1. SnGeSi4 [I-4m2], 1 + 1 superlattice: rSCAN polycrystalline longitudinal elastic wave velocity v_l 6.481 km s⁻¹, polycrystalline transverse sound velocity 3.892 km s⁻¹, elastic-constant Debye temperature T_D 452.3 K
2. RbCl [Pm-3m]: PET-OMAD-S (machine-learned potential) polycrystalline longitudinal elastic wave velocity v_l 3.193 km s⁻¹, polycrystalline transverse sound velocity 1.821 km s⁻¹, elastic-constant Debye temperature T_D 195.4 K; vs experiment: RbCl (Fm-3m): transverse speed of sound 1.66 km/s (at 298 K), Debye temperature 165 K (calorimetric, limit T to 0 K); RbCl (rock salt, Fm-3m): longitudinal speed of sound 3.094 km/s (300 K, Hill average from single-crystal stiffnesses, ultrasonic pulse)
3. Be4CuCd [F-43m, cubic]: SevenNet-0 (machine-learned potential) polycrystalline longitudinal elastic wave velocity v_l 5.746 km s⁻¹, polycrystalline transverse sound velocity 2.566 km s⁻¹, elastic-constant Debye temperature T_D 393.9 K
4. SrH2 [Fm-3m, cubic]: PET-OMat-S+D3(BJ) (machine-learned potential) polycrystalline longitudinal elastic wave velocity v_l 4.935 km s⁻¹, polycrystalline transverse sound velocity 3.063 km s⁻¹, elastic-constant Debye temperature T_D 396.6 K